First-principles data

PBE predicts that orthorhombic Cu3CTe (Pmmm) has a density of states within about 0.2 eV of the Fermi level of 0.677 states/eV per atom.
MS2 gives hexagonal Cd3In2Ge3C2 (P-6m2) (at 3 GPa) a density of states within about 0.2 eV of the Fermi level of 0.396 states/eV per atom.
PBEsol+SOC gives orthorhombic dinickel germanide (-2% biaxial strain parallel to (100)) a density of states within about 0.4 eV of the Fermi level of 0.453 states/eV per atom.
HSEsol predicts that orthorhombic KScTi2O6 (Amm2) has a calculated smallest direct gap of 4.652 eV.
PBE gives a 2D sheet of WSeTe (biaxially strained in plane by +3%) an energy relative to the unstrained cell of 20.56 meV/atom and a mean in-plane stress, positive in tension of 3.224 N/m.
PBE gives orthorhombic MnFe2Pt2Co7 (Pmm2) (under +3% shear between [100] and [010]) a net moment of 1.75 μB/atom.
LDA predicts that hexagonal CoCu (P-6m2) (+1.5% biaxial strain parallel to (10-10)) has a net moment of 0.73 μB/atom.
PBEsol+U gives spinel nickel germanate a largest spin moment on one atom of 1.677 μB. Experiment gives it an ordered moment of 2.2 μB (cubic, for Ni, 4.2 K).
HSE06@PBE gives zinc-blende beryllium selenide (F-43m) (uniaxial strain ε = -2% along [110]) a calculated smallest direct gap of 5.355 eV. When unstrained BeSe (zincblende, F-43m) is measured, the smallest direct gap is 5.5 eV (direct gap at zone centre).
PBEsol gives orthorhombic BaY2MnO5 (Immm) (uniaxial strain ε = +1.6% along [100]) a density of states within about 0.2 eV of the Fermi level of 0.209 states/eV per atom, a spin polarisation near the Fermi level of -43.01 % and a largest spin moment on one atom of 3.735 μB.
r²SCAN gives tetragonal NbO2 (niobium dioxide) (I41/amd) (-0.5% biaxial strain parallel to (110)) a strain normal to the (110) plane of 0.387 %.
HSE06@PBE gives high quartz (silicon dioxide) a calculated smallest direct gap of 7.642 eV. Experiment gives SiO2 (P42/mnm) an optical gap of 8.75 eV (single crystal, 290 K, optical absorption threshold).
PBE gives monoclinic TaNbO5 (P21/m) (-1.5% biaxial strain parallel to (001)) a lattice constant a of 3.813 Å, a lattice constant b of 7.637 Å, a lattice constant c of 6.832 Å, a density of 6.072 g/cm³, a mean distance to the nearest neighbour of 1.915 Å and a shortest distance from Nb to its first shell of neighbours of 1.893 Å.
PBEsol predicts that cubic ScNi2 (Fd-3m) (under +3.6% shear between [110] and [001]) has a density of states within about 0.2 eV of the Fermi level of 0.714 states/eV per atom, an energy relative to the unstrained cell of 4.576 meV/atom and a shear stress of 3.081 GPa.
HSEsol predicts that alpha-quartz germanium oxide (P3121) has a calculated band gap of 5.00 eV. When it is measured, the band gap is 6.6 eV (hexagonal, quartz type).
PBE predicts that trigonal ordered Sc0.25Al0.75N (P3m1) has a density of 3.259 g/cm³, a mean distance to the nearest neighbour of 1.927 Å, a lattice constant a of 3.217 Å, a lattice constant c of 10.34 Å and a mean distance from the Sc site to its 4 nearest neighbours of 2.053 Å.